Computed values

Crystal  Symmetry  System  Theory  Volume [Å³/atom]  measured
SnP2S6  R3  -  DFT (r2SCAN)  24.0  -
Zn2Al2S5  P3m1  -  r2SCAN+rVV10  19.1  -
cubic potassium hexafluoromanganate  -  -  DFT (PBE)  16.3  -
inverse Heusler Mn2CoGe  F-43m  -  DFT (PBE)  11.8  -
SrLaTiMoO6  P-1  -  DFT (r2SCAN)  12.5  -
CsAu (caesium auride)  Cmcm  -  DFT (PBE)  42.1  CsAu (Pm-3m): volume = 38.71 Å³/atom (diffraction)
KLu3O5  Pmn2_1  -  r2SCANh  14.5  -
AcCuSn  P-6m2  -  DFT (r2SCAN)  27.4  -
Ba2Cd2As3  C2/m  -  HSEsol  28.1  volume = 28.50 Å³/atom (170 K, diffraction)
WTe2 (tungsten telluride)  C2/m  -  r2SCAN+rVV10  26.4  -
Hg6B8O15  C2/c  -  r2SCAN+rVV10  13.5  -
NaLuO2  C2/c  -  DFT (r2SCAN)  12.9  -
Ra2TiTcO6  Amm2  -  r2SCAN+rVV10  13.4  -
K2Ba4AuBi3  I4/mmm  -  hybrid DFT (HSE06)  45.0  -
Ca3TlGe  Cmcm  -  DFT (r2SCAN)  29.6  -
Ba2SrWO6  R-3  -  r2SCAN+rVV10  15.7  -
KLa3GeS3  R3m  -  r2SCAN+rVV10  28.6  -
PbPtCl6 (lead chloroplatinate)  R-3m  -  r2SCAN+rVV10  26.6  -
KBF4 (potassium fluoborate)  F-43m  -  hybrid DFT (HSE06)  31.8  KBF4 (Pnma): volume = 11.61 Å³/atom (diffraction)
Ba4Co2Sc2O11  Cm  -  r2SCAN+U  15.2  -
RuRh6B3  P63mc  no spin  DFT (r2SCAN)  11.6  -
PmRh4Bi  F-43m  -  DFT (r2SCAN)  17.9  -
Th3Al2C2  I4/mmm  -  DFT (r2SCAN)  21.1  -
ZrBr (zirconium(I) bromide)  C2/m  -  DFT (PBE)  25.4  ZrBr (R-3m): volume = 24.86 Å³/atom (diffraction)